Calculated properties

| crystal | space group | case | measured | theory | result |
|---|---|---|---|---|---|
| ordered Ge0.5Si0.5O2 | Cmmm, orthorhombic | +2.25% shear strain between [001] and [100] | - | GW (G0W0@PBE) | computed minimum direct band gap 5.561 eV |
| YB6 | Pm-3m, cubic | +2.25% biaxial strain in the (111) plane | - | DFT-LDA | average volume per atom 10 Å^3/atom |
| Ga2AlN3 | Cm, monoclinic | - | Ga2AlN3 (alloy, P63mc): band gap = 4.09 eV (film, photoluminescence peak) | WC | computed minimum direct band gap 2.373 eV |
| Sr2TiRuO6 | P4/mbm | - | - | GGA-PBE | net magnetic moment μ 0.2 μ_B/atom |
| high-temperature clinoenstatite (MgSiO3) | C2/c, monoclinic | - | MgSiO3 (Pbca): volume = 10.39 Å³/atom (diffraction) | SevenNet-l3i5+D3(BJ) (machine-learned potential) | average volume per atom 11 Å^3/atom |
| AgBiPI | R3m, rhombohedral | - | - | r2SCAN+D4 | average volume per atom 27 Å^3/atom |
| ordered MoS0.25Se1.75 | P3m1, trigonal | -0.8% biaxial strain in the (0001) plane | - | HSE06@PBE | computed band gap 1.1 eV |
| LaBiAl2O6 | P-3m1 | - | - | GGA-PBE | average volume per atom 13 Å^3/atom |
| ZrSi3Ge4 | Amm2, orthorhombic | - | - | GGA-PBE | mass density 4.017 g/cm³; avg. NN distance rNN 2.466 Å; a 3.977 Å; b lattice parameter 8.310 Å; c 11.66 Å; ⟨d⟩ from the Zr site to its 4 NNs 2.626 Å |
| K2LuCuI6 | Fm-3m, cubic | - | - | PET-OMat-S (machine-learned potential) | E_f -1.2 eV/atom |
| ordered W0.75Mo0.25S1.5Se0.5 | P3m1, trigonal | - | - | MACE-MPA-0+D3(BJ) (machine-learned potential) | average volume per atom 18 Å^3/atom |
| ordered In0.2Ga0.4Al0.4P | R3m, rhombohedral | - | - | GGA-PBE | E_f -0.5 eV/atom |
| Al3PAs2 | P3m1, trigonal | - | - | PBE+D3(BJ) | polycrystalline transverse sound velocity 3.585 km s⁻¹; θD from the mean sound velocity 424.2 K |
| AlB3N4 | Imm2, orthorhombic | - | - | PBE+D3(BJ) | a 2.641 Å; c 4.717 Å; mass density 2.452 g/cm³; avg. NN distance rNN 1.501 Å |
| HfWN2 | P3m1, trigonal | - | - | GGA-PBE | density of states within about 0.2 eV of the Fermi energy 0.252 states/eV per atom; mean magnitude of the group velocity on the Fermi surface 2.303 10⁵ m/s |
| ordered ZnS0.5Se0.5 | P-4m2, tetragonal | +2% biaxial strain in the (001) plane, other dimensions held | - | GGA-PBE | minimum optical phonon frequency ω_min at the Γ point (imaginary modes negative) 84.29 cm-1; mean electronic dielectric constant ε∞ 6.717; directionally averaged long-wavelength refractive index 2.592 |